Calculated properties

Within r²SCAN+rVV10, wurtzite MgTe (space group P63mc) is found to have an atomic volume of 33.4 Å³ per atom. Experimentally, it has a volume of 33.00 Å³/atom (diffraction).

Within GGA-PBEsol, ordered BaTi<sub>0.5</sub>Zr<sub>0.5</sub>O<sub>3</sub> (space group P4/mmm, no. 123) is found to have an atomic volume of 13.6 Å³ per atom.